DFT results

Ni8CoFe2Mn (space group C2/m, No. 12), +1% axial strain in the [100] direction
functional: PBEsol
total magnetic moment per atom: 1.27 μB per atom

ordered Cd0.5Hg0.5Se (space group P-4m2, No. 115)
functional: PBEsol
lowest q = 0 optical phonon frequency ν_opt (minus sign if imaginary): 27.83 cm⁻¹

Sn2Ge2SeTe3, sheet, +1.6% biaxial strain in its plane
functional: HSE03
remark: doubtful
electron affinity: 3.67 eV

CuLi3O3 (space group P42/mnm, No. 136)
functional: SevenNet-0 (machine-learned potential)
mean atomic volume: 10.0 Å3/atom

Al2B2N3P (space group Pmm2)
functional: rev-vdW-DF2
formation energy per atom: -0.28 eV/atom

NbSe2, atomically thin sheet, +2.4% equibiaxial in-plane strain
functional: PBE
DOS near EF (about ±0.2 eV): 0.966 states/eV per atom
E(ε) − E(0): 13.27 meV atom⁻¹
average in-plane stress (tensile positive): 2.569 N/m

Cd2Hg2BeTe5 (space group R3m, No. 160), constrained to the BeHg2Zn2Te5 lattice
functional: PBE
mean distance to the closest neighbouring atom: 2.670 Å
mean distance d_avg of the 4 nearest atoms from the Cd site: 2.763 Å

TaMoSTe3 (space group P3m1, No. 156), constrained to the MoVSTe3 lattice
functional: PBE
DOS near EF (about ±0.2 eV): 0.623 states/eV per atom

GaFeCs2S4 (space group C2, No. 5)
functional: PBE
total magnetic moment per atom: 0.00 μB per atom

Pt3PdGeSi3 (space group Pm)
functional: SCAN
formation energy per atom: -0.73 eV/atom

AlInCu2O4 (space group P-3m1, No. 164)
functional: MACE-MPA-0 (machine-learned potential)
elastic stiffness c44: 23.81 GPa

WReS4 (space group P-6m2)
functional: PBE+D3(BJ)
formation energy per atom: -0.65 eV/atom

GeHf2O6 (space group C222, No. 21)
functional: optB88-vdW
computed smallest valence-to-conduction band gap at the same k-point: 4.261 eV

Zr2CN (space group P4/mmm, No. 123)
functional: PBE
DOS near EF (about ±0.4 eV): 0.256 states/eV per atom
arithmetic mean of the Voigt and Reuss shear moduli: 173.9 GPa
VRH Young's modulus: 419.4 GPa
elastic stiffness c11: 462.4 GPa
elastic stiffness c12: 143.6 GPa
elastic stiffness c13: 105.6 GPa

low quartz (SiO2), biaxially strained by -1% in the (0001) plane
functional: Vashishta (force field)
mean atomic volume: 12.4 Å3/atom
experiment: unstrained SiO2 (P3221): volume = 12.55 Å³/atom (diffraction)

NbZr2Hf4N7 (space group C2/m, No. 12)
functional: PBE
a: 14.02 Å
cell parameter along the b axis: 3.208 Å
c-axis length: 7.843 Å
volumetric mass density: 11.03 g/cm³
mean distance to the closest neighbouring atom: 2.233 Å
lattice parameter β (conventional cell): 111.8 °

PtSTe (space group P3m1)
functional: LDA
DOS near EF (about ±0.2 eV): 0.416 states/eV per atom

Si2N2O (space group Cmc21, No. 36)
functional: PBE+D3
computed energy band gap: 5.76 eV

W6Ta (space group I4/mmm, No. 139), biaxially strained by -1.5% in the (001) plane
functional: PBE
strain along the (001) plane normal: 1.252 %

CoFe (space group R-3m)
functional: PBEsol
formation energy per atom: 0.07 eV/atom

SnNbPb2O6 (space group Pmm2, No. 25)
functional: PBEsol
formation energy per atom: -1.78 eV/atom

TaWS2Te2 (space group Cm), +3% uniaxial strain along [010]
functional: rev-vdW-DF2
mean atomic volume: 22.3 Å3/atom

ordered Ga0.25Al0.75As (space group P2/m, No. 10), biaxially strained by +2% in the (100) plane
functional: PBE
DOS near EF (about ±0.2 eV): 0.294 states/eV per atom
E(ε) − E(0): 5.838 meV atom⁻¹
mean biaxial stress (tension positive): 2.325 GPa

Ti3SiS8 (space group C2/m, No. 12)
functional: PBEsol
DOS near EF (about ±0.4 eV): 0.214 states/eV per atom